At the HSE06 hybrid DFT level, BaCaZr2O6 (I4mm) shows a high-frequency dielectric constant of 3.99, a frequency of the lowest-lying optic mode at the zone centre of -130 cm-1 and a highest zone-centre vibrational frequency including the LO shift of 829 cm-1.

At the HSE06 hybrid DFT level, monoclinic Nb2LiO5 (C2/m, #12) shows a high-frequency dielectric constant of 5.11, a frequency of the lowest-lying optic mode at the zone centre of -95 cm-1 and a highest zone-centre vibrational frequency including the LO shift of 900 cm-1.

At the r2SCAN meta-GGA level, tetragonal Sr3GeO5 (I4cm, #108) shows a high-frequency dielectric constant of 3.41, a frequency of the lowest-lying optic mode at the zone centre of 18 cm-1, a highest zone-centre vibrational frequency including the LO shift of 825 cm-1 and an average polar-mode frequency ⟨ω⟩ of 108 cm-1.

According to r2SCAN meta-GGA, orthorhombic ZnSrO2 (Pnma, #62) has a high-frequency dielectric constant of 3.88, a frequency of the lowest-lying optic mode at the zone centre of 43 cm-1 and a highest zone-centre vibrational frequency including the LO shift of 648 cm-1.

At the r2SCAN meta-GGA level, orthorhombic Ga6Sr2O11 (Pnnm, #58) shows a high-frequency dielectric constant of 3.39, a frequency of the lowest-lying optic mode at the zone centre of -15 cm-1 and a highest zone-centre vibrational frequency including the LO shift of 823 cm-1.

According to HSE06 hybrid DFT, cubic Li2O (Fm-3m, #225) has a high-frequency dielectric constant of 2.69, a frequency of the lowest-lying optic mode at the zone centre of 452 cm-1 and a highest zone-centre vibrational frequency including the LO shift of 739 cm-1. In the lab, it shows an electronic permittivity of 2.68 (infrared reflectivity).

According to HSEsol, orthorhombic ZnErCsSe3 (Cmcm, #63) has a high-frequency dielectric constant of 4.98, a frequency of the lowest-lying optic mode at the zone centre of 34 cm-1 and a highest zone-centre vibrational frequency including the LO shift of 250 cm-1.

According to HSE06, on the structure from r2SCAN, monoclinic Ni3Mo2O11Te (C2/m, #12) has a high-frequency dielectric constant of 4.45.